Computed values

compound  space group  system  theory  remark  result  observed
SnSiGe2O8  P2/m  -  revTPSS  -  reciprocal of the direction-averaged inverse hole effective mass 1.413 m₀  -
(0 0 1)-oriented elemental silicon surface  C2/m  7.9 Å film, hydrogen-capped  TPSS  -  conduction band minimum below the vacuum level 3.92 eV  -
TiNbSi4  F222  (110) surface, 8.3 Å film  r2SCAN+SOC  -  E_vac − EF 4.22 eV  -
HfZrSn2O8  P222  -  DFT-LDA  doubtful: it includes the strain energy of another functional's geometry  energy of mixing ΔE_mix (reference states: HfZr3O8 and HfSn3O8, both in space group P-42m) -11.61 meV atom⁻¹  -
CoNiSe4  P2/m  -  PET-OMat-S (machine-learned potential)  -  VRH shear modulus G 38.57 GPa; Young's modulus (Voigt–Reuss–Hill average) 101.9 GPa  -
anhydrous lithium hydroxide  P4/nmm  ultrathin sheet, 1 layer  r2SCAN+D3(BJ)  -  cleaving energy 0.42 J m-2  -
PbBr2  -  Sb substituting for Pb in a sheet, 6.25% Sb  GGA-PBE  -  vertical distance between the top and bottom atoms 3.351 Å; mean distance between the dopant and its 6 nearest neighbours 2.940 Å; relative variation of the area per atom 0.915 %  -
HfSeTe  P3m1  sheet, 3 layers  PBE+D3(BJ)  -  density of states N(E) averaged over approximately EF ± 0.2 eV 0.217 states/eV per atom  -
Pb4TeS2Se  Pmmm  -  r²SCAN  -  volume per atom 29.6 Å³/atom  -
CuFeCl4  C2/m  ultrathin sheet, 2 layers  rev-vdW-DF2  -  cleaving energy 0.23 J m-2  -
Ga5AlN6  P31m  C_N (site 3 of 3), 5.56% C  GGA-PBEsol  doubtful: the moment doesn't fit the electron count, so bands are partly filled on this k-mesh  total spin moment per cell 0.793 μ_B; maximum local spin moment 0.159 μ_B  -
TaSnSe2S2  -  ultrathin sheet  GGA-PBE  doubtful: it includes the strain energy of another functional's geometry  alloy formation energy referenced to the corresponding TaSnS4 and TaSnSe4 sheets -7.206 meV atom⁻¹  -
bismuth sulphide  C2/m  -  SevenNet-l3i5+D3(BJ) (machine-learned potential)  -  volume per atom 25.1 Å³/atom  Bi2S3 (Pnma): volume = 25.35 Å³/atom (diffraction)
RbAgF3  Pm-3m  neutral Rb vacancy, 35-atom cell  r²SCAN  -  density of states N(E) averaged over approximately EF ± 0.4 eV 0.290 states/eV per atom  -
ZrTaNb2N4  P3m1  Sb substituting for Ta, 1 in 4  GGA-PBEsol  -  density of states N(E) averaged over approximately EF ± 0.4 eV 0.286 states/eV per atom  -
Hf2PtCu  P4/mmm  -  GGA-PBE  -  formation enthalpy -0.56 eV atom⁻¹  -